* ZnTe (F-43m), (110) surface, atoms: as cut, against: water: r²SCAN+rVV10 ionisation potential from a semi-local functional 5.07 eV, semi-local DFT electron affinity (EA) 3.13 eV; vs experiment: ionisation energy = 5.76 eV ((110) face); ZnTe (cubic, F-43m): electron affinity = 3.53 eV (298 K)
* ordered Mg<sub>0.5</sub>Hg<sub>0.5</sub>Te (R3m): the study of doping limits (r²SCAN, against HSE06's band edges) p-type doping limit relative to the valence band maximum 0.02 eV
* Cd2TeI3 (P21/c): r²SCAN+D4 cell volume per atom 38.9 Å³/atom
* tetragonal TlInTe2 (I4/mcm), (310) surface: r²SCAN+rVV10 specific surface energy 0.38 J/m^2